Computed values

* HoCo₅Ga (Pnma, orthorhombic): PBE volume 13.4 Å³ per atom
* Sn₂CGe (P4̄m2, tetragonal), under 6 GPa pressure: PBE+D3(BJ)+SOC density of states within about 0.2 eV of the Fermi level 0.149 states/eV per atom
* Zr2S3Te (P3m1), on the lattice of Sn2S3Te: optB88-vdW (remark: doubtful) density of states within about 0.2 eV of the Fermi level 0.128 states/eV per atom
* SnGeSe₂ (Cm, monoclinic): PBE density 5.597 g/cm³, mean distance to the nearest neighbour 2.740 Å, lattice constant a 7.421 Å, lattice constant b 4.121 Å, lattice constant c 7.158 Å, β of the conventional cell 108.8 °
* SnSi₅ (P3m1, trigonal): PET-OMAD-S (machine-learned potential) bulk modulus 76 GPa
* PbZnSeTe (R3m, rhombohedral): SevenNet-0 (machine-learned potential) (remark: doubtful: the cell is unstable against strain in DFT) bulk modulus 32 GPa
* Cu3Au-type PdAu₃: PET-OMat-S (machine-learned potential) (remark: without LO-TO splitting) top optical phonon 157 cm⁻¹
* Li₂TiWO₆ (R3, rhombohedral): PET-OMat-S+D3(BJ) (machine-learned potential) volume 10.1 Å³ per atom
* BiAlO₃ (R3m, rhombohedral), (0001)-plane biaxial strain: -2.4%: revTPSS theoretical band gap 2.45 eV
* MoVC₂ (Pmma, orthorhombic), (010)-plane biaxial strain: +1%: PBE longest distance from V to its first shell of neighbours 2.159 Å, strain normal to the (010) plane -0.615 %
* Cu₃Si₄O₁₂ (Im3̄, cubic): SevenNet-l3i5 (machine-learned potential) volume 8.5 Å³ per atom
* YFe₃ (R3̄m, rhombohedral), (0001)-plane biaxial strain: +1.6%: PBEsol net moment 1.42 μB per atom [experiment: unstrained YFe3 (R-3m): saturation moment per atom 1.31 μB]